Simulation summary

As measured, FeOCl (Pmmn) has a formation enthalpy of -408.4 kJ/mol (rhombic, 298 K). PET-OMATPES (a learned potential that was trained on r²SCAN), at its own relaxed structure and not DFT's gives FeOCl in Pmmn a heat of formation of -1.33 eV/atom.
Experiment gives SrCrO4 (P21/c) a formation enthalpy of -1435 kJ/mol (monoclinic). revPBE predicts that SrCrO4 in P21/c has a heat of formation of -2.30 eV/atom.
Experimentally, VAgK2S4 (Fddd) has a = 5.807, b = 12.939, c = 22.296 Å (diffraction, on the paper's own axes). optB86b-vdW gives VAgK2S4 in Fddd a cell parameter a of 5.751 Å, a lattice parameter b of 12.776 Å and a c-axis length of 21.965 Å.
As measured, ZnLiP (F-43m) has a volume of 16.08 Å³/atom (diffraction). r²SCAN+D3 predicts that Nowotny–Juza ZnLiP has an average volume per atom of 15.1 Å³/atom.
Measurements on ZnTe (F-43m) find a = 6.101 Å. LDA gives ZnTe a cell parameter a of 5.996 Å.
B3LYP predicts that LuIr2 in Fd-3m has a heat of formation of -0.97 eV/atom.
revTPSS predicts that B2 GaRu in Pm-3m has a magnetization M of 0.00 μB/atom.
HSE06 gives LaSbS2Br2 in P21/c a calculated E_g of 3.18 eV.
In experiments on CsSc(SeO3)2 (Pnma), the volume is 17.12 Å³/atom (298 K, diffraction). r²SCAN+D4 gives CsSc(SeO3)2 in Pnma an average volume per atom of 17.0 Å³/atom.
HSE06+D3 gives trirutile-type Ta2MgO6 a clamped-ion dielectric permittivity ε(∞) of 4.36.
SCAN predicts that Ga3Ce3Ge2O10S3 in P-62c has a cell parameter a of 10.113 Å and a c-axis length of 7.377 Å.
PBE+D3 predicts that orthorhombic BaH2 has a calculated E_g of 2.76 eV.
Experiment gives YPt3 (Pm-3m) a formation enthalpy of -347.6 kJ/mol (direct synthesis calorimetry). PET-MAD (a learned potential that was trained on r²SCAN), at its own relaxed structure and not DFT's gives L12 YPt3 in Pm-3m a heat of formation of -1.07 eV/atom.
Experimentally, PtAl (P213) has a = 4.863 Å (FeSi type, powder XRD with LaB6 standard). PBE+D3 predicts that B20 PtAl in P213 has a cell parameter a of 4.862 Å.
revPBE+D3 gives NaB3O5 in P21/c a cell parameter a of 8.980 Å, a lattice parameter b of 11.130 Å, a c-axis length of 12.204 Å and a lattice parameter β of 89.50 degrees.
Measurements on CsCuS6 (P-1) find a volume of 25.24 Å³/atom (diffraction). r²SCAN+D4 predicts that CsCuS6 in P-1 has an average volume per atom of 25.2 Å³/atom.
OFR2 gives chalcopyrite FeAgSe2 (remark: in its own antiferromagnetic order) a magnetization M of 0.00 μB/atom.
As measured, Gd2O3 (Ia-3) has a formation enthalpy of -3.7718 eV/atom (298.15 K). r2SCAN gives Gd2O3 in Ia-3 a heat of formation of -3.72 eV/atom.
Experimentally, CdSb (Pbca) has a formation enthalpy of -14.4 kJ/mol, or -0.0746 eV/atom (298 K). r²SCAN+D3 predicts that CdSb in Pbca has a heat of formation of -0.09 eV/atom.
BLYP predicts that Na3Li(SO4)2·6H2O in R3c has a single-crystal elastic constant C33 of 48.7 GPa, a single-crystal elastic constant C44 of 12.3 GPa and a single-crystal elastic constant C66 of 13.9 GPa.
revPBE+D3 gives inverse spinel In2MgS4 in Imma a cell parameter a of 7.614 Å, a lattice parameter b of 7.518 Å and a c-axis length of 10.659 Å.
PBEsol gives Cu3Bi6S10I in Pnma a heat of formation of -0.35 eV/atom.
When TiO2 (I41/amd) is measured, the smallest direct gap is 3.5 eV (anatase). HSE06+D3 gives anatase (TiO2) a calculated smallest valence-to-conduction band separation at the same k-point of 4.07 eV.
HSE06+D3 predicts that CsSbSe2 in P21/c has a heat of formation of -0.80 eV/atom.
As measured, AlYO3 (P63/mmc) has a volume of 12.34 Å³/atom (diffraction). RPBE predicts that YAH (AlYO3) has an average volume per atom of 12.3 Å³/atom.
r²SCAN0 predicts that TaCaO2N in Pmc21 has a cell parameter a of 7.756 Å, a lattice parameter b of 5.543 Å and a c-axis length of 5.643 Å.
In the lab, CsSCN (Pnma) shows a volume of 26.31 Å³/atom (diffraction). B3LYP gives CsSCN in Pnma (remark: it relaxed far from the starting structure) an average volume per atom of 34.0 Å³/atom.
r2SCAN gives tetragonal Pb2CsBr5 a single-crystal elastic constant C33 of 15.5 GPa, a single-crystal elastic constant C44 of 8.7 GPa and a single-crystal elastic constant C66 of 15.6 GPa.
When CuSbS2 (chalcostibite, Pnma) is measured, the highest zone-centre phonon is 335 cm⁻¹ (film, Raman). vdW-DF3-opt2 gives chalcostibite CuSbS2 in Pnma (remark: without LO-TO splitting) a top zone-centre optical mode of 332 cm-1.
Measurements on VGdO4 (I41/amd) find a volume of 13.63 Å³/atom (diffraction). LDA gives VGdO4 in I41/amd an average volume per atom of 13.1 Å³/atom.
optB86b-vdW predicts that Li2Mo2O5(SeO3)2 in Pmn21 has a heat of formation of -1.73 eV/atom.
BEEF-vdW predicts that Sn2K2S5 in C2/c has a heat of formation of -0.80 eV/atom.